First-principles data

The (10-11) face of Al7Au3Ca [#167] (top layer a half layer of AuAl, then Al) was studied in r2SCAN meta-GGA, where its displacement of surface gold atoms away from the middle of the slab equals -0.20 angstrom and its displacement of surface aluminum atoms away from the middle of the slab equals -0.23 angstrom.

Within DD-RSH-CAM, an Al-for-Zr substitution in ZrOTe [#129] is found to have a (+1/−1) charge transition level above the VBM of 0.39 eV and a (+1/−1) charge transition level below the CBM of 0.91 eV.

The (001) face of ThCrS3 [#62] (top layer Th, then 2 S, from the bulk band edges) was studied in HSE06 hybrid DFT, where its conduction band minimum below the vacuum level equals 2.63 eV.

Within r2SCAN meta-GGA, a complex of an O monovacancy and a N-for-O substitution in m-HfO2 is found to have an E(d = 4.81 Å) − E(nearest pair) for q = +1 (lowest found) of 0.65 eV.

Within r2SCAN meta-GGA, the (101) face of SnAu2Mg3 [#123] (top layer Au, then Mg) is found to have a displacement of surface gold atoms away from the middle of the slab of -0.15 angstrom.

A S monovacancy in HgAg2GeS4 [#121] was studied in r2SCAN with HSE06 band edges, where its zero-phonon line (ZPL) for hole capture at q = +1 equals 0.99 eV, its structural relaxation energy after a defect of charge +1 captures a hole equals 0.49 eV, its ⟨ħω⟩ (h⁺ capture, initial q = +1) equals 18 meV, its lower bound on the Huang–Rhys factor S for hole capture in charge state +1 equals 27.7, its classical hole capture barrier (q = +1) equals 0.13 eV and its emission peak energy for radiative hole capture in charge state +1 equals 0.50 eV.

Within r2SCAN with HSE06 band edges, a Sr monovacancy in Mo2Sr5N7 [#2] (crystallographic site 2i, (x, y, z) = (0.1, 0.21, 0.42)) (remark: further charges may be stable) is found to have a number of unpaired electrons in the -1 charge state of 1 and a number of unpaired electrons in the -2 charge state of 0.00.

Within r2SCAN+rVV10 with HSE06 band edges, Ge vacancy in GeAsSe [C2/m] is found to have a 300 K emission peak width (FWHM) for capture of a VBM hole by the -2 charge state of 0.23 eV.

Antisite N on the W sublattice in WScN3 [#161] (in equilibrium with the host's decomposition products) was studied in r2SCAN with HSE06 band edges, where its ΔEf(q = +3) with the Fermi energy at the VBM equals 0.33 eV, its ΔEf(q = 0) with the Fermi energy at the VBM equals 5.52 eV and its ΔEf(q = -1) with the Fermi energy at the VBM equals 6.30 eV.

The (121) face of In4Ag4Sr3 [#71] (top layer In, then Ag) was studied in r2SCAN meta-GGA, where its WF equals 3.38 eV.

A Zr-for-Y substitution in VYO4 [#63] was studied in HSE06 hybrid DFT (remark: further charges may be stable), where its (+1/0) charge transition level above the VBM equals 3.79 eV and its (+1/0) charge transition level below the CBM equals 1.09 eV.

The (221) face of Ca3SrTe4 [#65] (top layer SrCaTe2, then Ca2Te2, from the bulk band edges) was studied in r2SCAN+rVV10, where its ionization energy equals 4.64 eV.

La on Pd's site in La2ZnPdO6 [P21/c] (in equilibrium with the phases into which the crystal would decompose) was studied in r2SCAN with HSE06 band edges, where its defect formation energy with EF halfway between the VBM and CBM equals 3.41 eV.

Within r2SCAN+rVV10 with HSE06 band edges, a S monovacancy in MoW2Se2S4 [#187] (2h (1/3, 2/3, z) site with z = 0.41, growth conditions minimizing the defect formation energy) (remark: further charges may be stable) is found to have a defect formation energy with EF halfway between the VBM and CBM of 2.12 eV.

Experiment gives Ni3Ti (P63/mmc) a volume of 11.67 Å³/atom (diffraction). Within r2SCAN meta-GGA, η-Ni3Ti is found to have a volume of 11.4 Å³/atom.

Within r2SCAN with HSE06 band edges, the Ti interstitial in Si2ON2 [#36] is found to have a (+3/+2) charge transition level above the VBM of 0.94 eV, a (+3/+2) charge transition level below the CBM of 5.67 eV, a (0/−1) charge transition level above the VBM of 5.09 eV and a (0/−1) charge transition level below the CBM of 1.52 eV.

A complex of a P monovacancy and a Zn-for-Ga substitution in GaP was studied in r2SCAN meta-GGA, where its (+2/0) charge transition level above the VBM equals 0.17 eV, its (0/−1) charge transition level above the VBM equals 1.20 eV and its (−1/−2) charge transition level above the VBM equals 1.41 eV.

Co3NiSe8 [#12] was studied in r2SCAN+rVV10, where its calculated monolayer energy gap equals 0.00 eV.

The (110) face of CoFe5 [#65] (top layer Fe, then Fe, Fe and Co and, on the other side, top layer Fe, then Fe and Co) was studied in r2SCAN meta-GGA, where its averaged surface energy E_surf equals 2.67 J/m² and its mean surface stress (fxx + fyy)/2 (tension positive) equals 2.2 N/m.

The (111) face of ZnMg3O4 [#123] (top layer a half layer of ZnO, then MgO, from the bulk band edges) was studied in HSE06 hybrid DFT, where its conduction band minimum below the vacuum level equals 1.06 eV.

A random alloy of LaYBiO2 [#139] was studied in r2SCAN meta-GGA, where its volume equals 22.1 Å³/atom.

Within r2SCAN with HSE06 band edges, a Li-for-Mg substitution in wadsleyite (Mg2SiO4) [#74] (Wyck. 4a, frac. coords. 0 0 0, most defect-favoring growth limit) (remark: further charges may be stable) is found to have a ΔEf(q = +1) with the Fermi energy at the VBM of 2.40 eV, a ΔEf(q = 0) with the Fermi energy at the VBM of 1.66 eV and a ΔEf(q = -1) with the Fermi energy at the VBM of 3.00 eV.

Within r2SCAN with HSE06 band edges, antisite Ca on the Y sublattice in Y2CaO4 [#63] (remark: further charges may be stable) is found to have an emission bandwidth at 300 K for electron capture by a center of charge 0 of 0.66 eV.

Antisite Zn on the Ba sublattice in ZnBaAsF [#129] (under the most favorable growth conditions for the defect) was studied in r2SCAN with HSE06 band edges, where its defect formation energy with EF halfway between the VBM and CBM equals 2.44 eV.

Within r2SCAN with HSE06 band edges, Li vacancy in K2LiAlH6 [R-3m] (remark: further charges may be stable) is found to have a (+1/−1) charge transition level above the VBM of 1.59 eV and a (+1/−1) charge transition level below the CBM of 2.09 eV.

Within r2SCAN meta-GGA, a random alloy of Mg2Si0.257Sn0.743 [Fm-3m] is found to have a formation energy from the elements of -0.23 eV atom⁻¹.

Within r2SCAN with HSE06 band edges, antisite Mg on the Cu sublattice in TiMgCu2S4 [#121] (remark: further charges may be stable) is found to have a (+1/0) charge transition level above the VBM of 1.68 eV and a (+1/0) charge transition level below the CBM of 0.27 eV.

Within r2SCAN meta-GGA, a self-trapped electron in WSrBa2O6 [#12] is found to have a polaron self-trapping energy of 0.21 eV, a level depth from the CBM (E_CBM − E) of 1.14 eV and a lattice distortion energy of 0.93 eV.

Within r2SCAN meta-GGA, the (101) face of ZrAl3-type InPd3 (top layer a half layer of Pd, then Pd, Pd and In) is found to have a direction-averaged surface stress (tensile positive) of 1.1 N/m.

A Si-for-N substitution in MoSrN3 [#1] (1a site at (0.65, 0.38, 0.68)) was studied in HSE06 hybrid DFT, where its (+3/+2) charge transition level above the VBM equals 0.70 eV and its (+3/+2) charge transition level below the CBM equals 0.72 eV.

Within HSE06 hybrid DFT, the (111) face of HfRu2Si [#225] (top layer a half layer of Hf, then Ru, from the bulk band edges) is found to have an ionization energy of 2.86 eV.

Within r2SCAN meta-GGA, the (001) face of Y2CaS4 [#62] (top layer S, then Y, from the bulk band edges) is found to have a conduction band minimum below the vacuum level of 4.03 eV.